DFT-r2SCAN predicts that Li3AlP2 in Cmce has a D_calc of 1.86 g/cc, an energy relative to the most stable decomposition products of -84 meV atom⁻¹ and a cohesive energy per atom of 3.39 eV/atom. In the lab, Li3AlP2 (orthorhombic) shows a density of 1.9 g/cm³.
DFT-r2SCAN predicts that Ti3NiSi3 in C2/m has a DFT-r2SCAN adsorption energy of atomic oxygen of -1.77 eV.
DFT-r2SCAN predicts that ZrGa2Ge in Cmcm has a magnetic moment of 0.00 μB per atom.
DFT-r2SCAN gives Ta2O5 in C2/m a V/N of 13.0 A^3/atom. In experiments on Ta2O5 (Pmmm), the volume is 12.73 Å³/atom (diffraction).
r2SCAN+rVV10 predicts that the (143) surface of Cs2Cd3S4 in Ibam has a surface energy σ of 0.41 J/m^2.
OFR2 gives VMo2Si6 in C222 a ΔH_f of -0.43 eV/atom.
DFT-r2SCAN gives Sr3Mg3Sb4 in I-43d a magnetic moment of 0.00 μB per atom.
r2SCAN+rVV10 gives NaNO3 in R-3 a ΔH_f of -0.97 eV/atom. In experiments on NaNO3 (R-3c), the formation enthalpy is -467.9 kJ/mol, or -0.9699 eV/atom (298 K).
DFT-r2SCAN gives Co2Ni3Pt9 in P2/m a rigidity modulus of 91 GPa and an E-modulus of 241 GPa.
DFT-PBEsol gives ZnS in P6422 a ΔH_f of -0.66 eV/atom. In the lab, ZnS (phase not stated) shows a formation enthalpy of -206 kJ/mol (298 K).
DFT-HSE06 predicts that Tl2Ga2SiSe6 in I4/mcm has a calculated smallest valence-to-conduction band separation at the same k-point of 2.23 eV.
DFT-r2SCAN gives Li3SiS in R-3m a K_0 of 47 GPa.
DFT-r2SCAN predicts that Zr4BN2 in Cmcm has a K_0 of 199 GPa.
DFT-r2SCAN predicts that CeNi3 in Immm has a V/N of 14.8 A^3/atom. Measurements on CeNi3 (P63/mmc) find a volume of 14.80 Å³/atom (diffraction).
DFT-r2SCAN gives V2Mo4N7 in P63mc a magnetic moment of 0.00 μB per atom.
DFT-r2SCAN gives Ra2SnO4 in I4/mmm a ΔH_f of -2.49 eV/atom.
r2SCAN+rVV10 predicts that HgAl2SiAs4 in I212121 has a magnetic moment of 0.00 μB per atom.
r2SCAN+rVV10 predicts that CdBeTe2 in I-42d has an ionisation energy of a hydrogen-like donor of 56.6 meV, a donor Bohr radius of 12.7 Å and a static dielectric constant for point-charge screening of 9.9.
DFT-r2SCAN gives NaYIr3Si3 in P4/nmm a ΔH_f of -0.93 eV/atom.
DFT-HSE06 predicts that Ca4Sb6O19 in I23 has a calculated smallest valence-to-conduction band separation at the same k-point of 4.24 eV.
DFT-r2SCAN gives K6Li4Ba5Mg5H30 in R3m an electronic contribution to the dielectric constant from r2SCAN of 3.64.
DFT-HSE06 predicts that YSc3Zr10O26 in P-1 has a calculated smallest valence-to-conduction band separation at the same k-point of 5.38 eV.
r2SCAN+rVV10 predicts that monoclinic HfO2 in P21/c has a ΔH_f of -3.86 eV/atom. When it is measured, the formation enthalpy is -1113 kJ/mol (monoclinic, 298 K).
DFT-r2SCAN predicts that CuTa2O6 in P1 (remark: the magnetic order is undecided) has a magnetic moment of 0.11 μB per atom.